Simulation summary

[DFT-PBEsol] InMnO₃ (P6₃/mmc) (remark: not the ground state): magnetization M = 0.7 μ_B/atom
[HSEsol] NiSnO₂Cl₂, sheet: magnetization M = 0.3 μ_B/atom
[DFT-r2SCAN] Sr2FeVO6 (I4/m): magnetization M = 0.0 μ_B/atom
[LDA+U] LiVF₃ (R-3): magnetization M = 0.0 μ_B/atom
[DFT-PBE] CoFe (P3m1): magnetization M = 1.9 μ_B/atom [experiment: CoFe (Pm-3m): saturation moment per atom = 2.4 μB (nearly complete atomic order)]
[DFT-PBEsol] rock-salt CrN (Fm-3m) (remark: not the ground state): magnetization M = 0.9 μ_B/atom
[DFT-r2SCAN] La₄Mn₃O₁₀ (I4/mmm): magnetization M = 0.8 μ_B/atom
[DFT-r2SCAN] RbCrF₄ (P4/mbm): magnetization M = 0.0 μ_B/atom
[DFT-PBE] Sr₂ZrRuO₆ (C2/m), [100] axis strained uniaxially by +0.75%: magnetization M = 0.2 μ_B/atom
[DFT-PBEsol] Mg₂Cu₂SiGeO₈ (Imm2), +1.2% biaxial strain parallel to (100): magnetization M = 0.1 μ_B/atom
[DFT-r2SCAN] Mn₂STe (P3m1) (remark: not the ground state): magnetization M = 2.5 μ_B/atom
[DFT-PBEsol] Sc₃Fe₂AlO₉ (Cmmm): magnetization M = 0.2 μ_B/atom
[DFT-PBEsol] CaCu5-type YCo₅, +1.5% biaxial strain parallel to (0001): magnetization M = 1.2 μ_B/atom [experiment: unstrained YCo5 (P6/mmm): saturation moment per atom = 1.333 μB (4 K, saturation magnetisation)]
[DFT-PBEsol] VFeGe (P-62m): magnetization M = 0.5 μ_B/atom
[DFT-PBEsol] Pb₄Mn₄PAs₃ (Pmm2), in the Na₄Mn₄PAs₃ lattice: magnetization M = 0.0 μ_B/atom
[DFT-PBEsol] NiAg (R-3m): magnetization M = 0.1 μ_B/atom
[DFT-PBE] Co₂RuAl (Fm-3m), in the Co₂FeAl lattice: magnetization M = 1.0 μ_B/atom
[DFT-PBEsol] ReMoS₄, sheet, in the ReMoSe₄ lattice: magnetization M = 0.0 μ_B/atom
[DFT-PBE] PdAg₃Co₂Sn₂ (Pm): magnetization M = 0.4 μ_B/atom
[DFT-PBE] Fe₃PtCo₂ (P4/mmm): magnetization M = 2.0 μ_B/atom
[LAK] La2FeAlO6 (Fm-3m), at 3 GPa (remark: doubtful: the run may have ended in a false, metastable or unconverged electronic or spin state): magnetization M = 0.2 μ_B/atom
[DFT-r2SCAN] Fe7Co (Im-3m), +1% biaxial strain in the (001) plane: magnetization M = 2.5 μ_B/atom
[DFT-PBE] TiVP₄O₁₄ (P1), -2% biaxial strain parallel to (001): magnetization M = 0.1 μ_B/atom
[DFT-r2SCAN] Sr₃MnFeO₆ (R-3c): magnetization M = 0.6 μ_B/atom
[PBE+U] CsRb2Mn3F9 (P63/mmc): magnetization M = 0.0 μ_B/atom
[DFT-PBE] GdScTe2 (R-3m), +0.8% uniaxial strain along [1-100]: magnetization M = 1.7 μ_B/atom
[DFT-PBEsol] VCuI₂F (C2/m), external pressure of 3 GPa: magnetization M = 0.0 μ_B/atom
[DFT-PBEsol] SrPbZrRuO₆ (Pmmm), in the BaSrZrRuO₆ lattice (remark: doubtful): magnetization M = 0.2 μ_B/atom
[DFT-r2SCAN] PrAu2Cd (Fm-3m), +0.75% biaxial strain in the (001) plane (remark: not the ground state): magnetization M = 0.6 μ_B/atom
[DFT-PBE] Nd2MnO4 (I4/mmm), on the lattice of Nd2CuO4: magnetization M = 1.3 μ_B/atom
[DFT-PBE] MoCoSi (F-43m): magnetization M = 0.3 μ_B/atom
[WC] PdFe₃ (R-3m): magnetization M = 2.1 μ_B/atom